{"compound": "ZnSiO3", "space_group": "R32", "method": "DFT-LDA", "mean atomic volume [Å³ per atom]": 8.7, "experimental value": "ZnSiO3 (C2/c): volume 11.05 Å³/atom (diffraction)"}
{"compound": "zinc-blende InAs", "space_group": "F-43m", "system": "-1.5% biaxial strain in the (001) plane", "method": "GFN1-xTB (tight binding)", "strain energy per atom [meV per atom]": 1.718, "mean in-plane stress (negative in compression) [GPa]": -0.675}
{"compound": "ordered Si0.5Ge0.5", "space_group": "R-3m", "system": "+1% strain applied along the [0001] axis", "method": "GFN1-xTB (tight binding)", "strain energy per atom [meV per atom]": 0.871, "uniaxial normal stress (compression negative) [GPa]": 1.156}
{"compound": "B2 TiAu", "method": "PET-OMat-S (machine-learned potential)", "mean atomic volume [Å³ per atom]": 17.5, "experimental value": "volume 17.23 Å³/atom (diffraction)"}
{"compound": "ordered W0.75Mo0.25Se1.5Te0.5", "space_group": "Pmm2", "system": "+5.4% [010]/[001] shear strain", "method": "DFT-LDA", "me* [m0]": 0.70}
{"compound": "chalcopyrite CuBS2", "method": "GGA-PBE", "me* [m0]": 0.45}
{"compound": "ordered In0.2Ga0.8P0.6As0.4", "space_group": "R3m", "system": "+2% strain applied along the [0001] axis", "method": "GFN1-xTB (tight binding)", "mean atomic volume [Å³ per atom]": 23.6}
{"compound": "LuScTa2O8", "space_group": "P2", "method": "rSCAN", "me* [m0]": 1.76}
{"compound": "niobium diselenide", "system": "nanosheet", "method": "r²SCAN", "work function [eV]": 5.71}
{"compound": "Zr2HfO6", "space_group": "I4/mmm", "system": "P = 3 GPa", "method": "GGA-PBEsol", "mean atomic volume [Å³ per atom]": 10.6}
{"compound": "AuAl", "space_group": "Pm-3m", "method": "GGA-PBEsol", "ΔEf [eV atom⁻¹]": -0.29, "experimental value": "AuAl (phase not stated): formation enthalpy -18.5 kcal/mol (298 K)"}
{"compound": "ordered In0.5Ga0.5N", "space_group": "P-4m2", "method": "GFN1-xTB (tight binding)", "wavenumber of the lowest-lying optical phonon at the Brillouin zone centre (negative if imaginary) [cm⁻¹]": 103.0}